Computed values

formula	space group	case	observed	theory	remark	maximum zone-center phonon frequency (no LO-TO splitting) [cm-1]
ordered AlAs0.5Sb0.5	R3m, no. 160	-	-	r²SCAN	without LO-TO splitting	365
NbSe2	-	sheet	-	GGA-PBEsol	without LO-TO splitting	295
SnSe2	-	sheet	-	PET-OMAD-S (machine-learned potential)	without LO-TO splitting	256
aluminum scandium nitride Al2ScN3	P3m1, no. 156	-	-	GGA-PBEsol	without LO-TO splitting	802
indium monotelluride	-	2D slab, on the lattice of InSe	-	GGA-PBE	without LO-TO splitting	212
Sr2N	R-3m	+2.4% uniaxial strain along [0001]	-	GGA-PBEsol	without LO-TO splitting	357
hexagonal titanium diboride	-	+1.12% shear strain between [0001] and [1-100]	-	GGA-PBE	without LO-TO splitting	884
AlGaNP	Pm	+0.75% shear strain between [001] and [100]	-	GGA-PBE	without LO-TO splitting	656
rhombohedral BTO	-	-	highest zone-centre phonon = 522 cm⁻¹ (single crystal, Raman scattering)	r²SCAN	without LO-TO splitting	541
BaSrNI	R3m, no. 160	-	-	SevenNet-l3i5 (machine-learned potential)	without LO-TO splitting	307
SbVC2	-	2D slab	-	GGA-PBE	without LO-TO splitting	719
NiAs-type AuSn	-	-3% biaxial strain in the (11-20) plane	-	GGA-PBEsol	without LO-TO splitting	194
CdHgPBr	Pmm2	+0.5% uniaxial strain along [010]	-	GGA-PBEsol	without LO-TO splitting	368
copper monosulfide	P4_2/mmc, no. 131	-	CuS (hexagonal, P63/mmc): highest zone-centre phonon = 474 cm⁻¹ (film, Raman spectroscopy)	GGA-PBEsol	without LO-TO splitting	351
TiTaCoAl5	P4/mmm	-	-	EAM (force field)	without LO-TO splitting	302
MoS2	-	sheet, -2.4% biaxial strain in its plane	-	PET-OMat-S (machine-learned potential)	without LO-TO splitting	468